Crystal  Symmetry  System  Method  Volume [Å³/atom]  expt.
RuAu4Cu3  Pmmm  -  GGA-PBEsol  14.6  -
In2TeSe  Fmmm  -2.25% biaxial strain in the (010) plane  MACE-MPA-0 (machine-learned potential)  31.2  -
ordered CdSe$_{0.75}$Te$_{0.25}$  R3m, rhombohedral  -  r²SCAN  30.5  -
Pt$_{2}$Al$_{3}$  P$\bar{3}$m1, trigonal  -  r²SCAN  15.9  -
As$_{4}$Te$_{3}$  R$\bar{3}$m, rhombohedral  -  MACE-MPA-0 (machine-learned potential)  26.4  -
MoReS$_{2}$Te$_{2}$  Imm2, orthorhombic  biaxially strained by -1.6% in the (001) plane  r²SCAN  21.8  -
MgScAlTe$_{4}$  I$\bar{4}$, tetragonal  -  r²SCAN  34.9  -
NaLiNb$_{2}$S$_{4}$  P$\bar{3}$m1, trigonal  -  rVV10  17.2  -
LaPtSbO$_{6}$  P312, trigonal  biaxially strained by -2.4% in the (10$\bar{1}$0) plane  SevenNet-l3i5 (machine-learned potential)  14.0  -
Fe$_{4}$TiSnO$_{8}$  I$\bar{4}$m2, tetragonal  -  PBE+U  11.9  -
Hf3Sn  P63/mmc  -  HSE  21.6  -
L12 TiIr$_{3}$  Pm$\bar{3}$m, cubic  P = 2 GPa  HISS+SOC  13.9  TiIr3 (Pm-3m) at ambient pressure: volume = 14.21 Å³/atom (diffraction)
InSiTe$_{3}$  P$\bar{3}$1m, trigonal  -  HSE06+D3  31.4  -
PtPd$_{2}$Al  Fmmm, orthorhombic  -  MACE-MPA-0 (machine-learned potential)  15.1  -
Fr$_{2}$TiH$_{6}$  P$\bar{3}$m1, trigonal  -  HSE  20.4  -
Mg$_{3}$Hg$_{3}$Se$_{5}$Te  C2/m, monoclinic  -  r²SCAN  23.3  -